MgZnS₂ in Pna2₁ by r2SCAN => energy offset between the first and second valence bands 0.00 eV
MgSn₂O₅ in Cmcm by r2SCAN => hole mass parallel to the c-axis 0.72 m_e, m_h* along a 9.6 m_e, effective hole mass parallel to b 16 m_e
Ni₃Ir₂Ga₃ in Cmmm by r2SCAN => CIE 1976 lightness 82, a* -1, b* coordinate in CIELAB colour space 9, C* value in CIELAB color space 9
MgTi2Ir2 in P4/mbm by r2SCAN => DOS at the Fermi level 0.61 per eV per atom
C₅H₄N₂O₃S₂ in P-1 by r2SCAN+rVV10 => average volume per atom 10.7 Å^3/atom [observed: volume 11.38 Å³/atom (293 K, diffraction)]
1T-TaSe₂ by r2SCAN+rVV10 => ħω_p 4.46 eV, RMS Fermi velocity 5.65 ×10⁵ m/s, ρλ 14.7 ×10⁻¹⁶ Ω m², lowest Drude plasma frequency 2.32 eV, maximum Drude plasma frequency 5.21 eV, resistivity × MFP along the best axis 11.2 ×10⁻¹⁶ Ω m² [observed: TaSe2 (P63/mmc): plasma energy 0.746 eV (along c, from the spectral weight below 2,000 cm⁻¹, by infrared reflectivity, on a single crystal)]
MgZr₂Cu₂ in P4₂/mnm by r2SCAN => ΔH_f -0.15 eV atom⁻¹
Sc₃Zr₃NiTe₂ in P-62m by r2SCAN => mean Bader atomic volume of scandium 13.3 Å³, mean Bader atomic volume of zirconium 20.8 Å³, mean Bader atomic volume of nickel 24.1 Å³, mean Bader atomic volume of tellurium 34.1 Å³